Computed values

We ran DFT (r2SCAN) on B4 Mn3 (space group Immm) and found that its volume is 8.1 A^3/atom. Measurements on B4 Mn3 (Immm) find a volume of 8.24 Å³/atom (diffraction).

When BeHPO4·6H2O (space group P1) is calculated with r2SCAN+rVV10, the volume is 7.8 A^3/atom.

When cesium silver indium chloride double perovskite is calculated with DFT-PBE, the volume is 30.3 A^3/atom. Experimentally, it has a volume of 28.68 Å³/atom (213 K, diffraction).

When Lu1 Mn1 Si1 (space group Pnma) is calculated with DFT (r2SCAN), the volume is 17.9 A^3/atom. In experiments on it, the volume is 17.65 Å³/atom (diffraction).

When Hf3Ti2Rh3 (space group P63/mcm) is calculated with DFT (r2SCAN), the volume is 17.4 A^3/atom.

We ran DFT (r2SCAN) on RbLiMoO4 (rubidium lithium molybdate) (space group P213) and found that its volume is 19.0 A^3/atom.

When Co1 Cs1 K2 O2 (space group I4/mmm) is calculated with DFT (r2SCAN), the volume is 22.5 A^3/atom.

When Bi3 Pt1 Rh1 Sb1 (space group Cm) is calculated with DFT (r2SCAN), the volume is 25.3 A^3/atom.

We ran DFT (r2SCAN) on half-Heusler NaMgP and found that its volume is 21.0 A^3/atom.

We ran DFT (r2SCAN) on K2 Pd1 Sb2 (space group Cmcm) and found that its volume is 31.4 A^3/atom.

When La2Fe13Si4 (space group R3m) is calculated with DFT-PBE, the volume is 13.6 A^3/atom.

We ran DFT (r2SCAN) on TlOs(PO4)2 (space group P-3) and found that its volume is 14.5 A^3/atom.

We ran r2SCAN+rVV10 on Cu1 F1 O1 Tl1 (space group I212121) and found that its volume is 15.4 A^3/atom.

When Ba1 Be1 O6 Si2 (space group P21/c) is calculated with DFT (r2SCAN), the volume is 12.9 A^3/atom.

We ran r2SCAN+rVV10 on Ag2 Ba1 S4 Zr1 (space group I-42m) and found that its volume is 24.8 A^3/atom.

We ran hybrid DFT (HSE06) on hexagonal potassium arsenide and found that its volume is 37.6 A^3/atom. As measured, it has a volume of 36.99 Å³/atom (diffraction).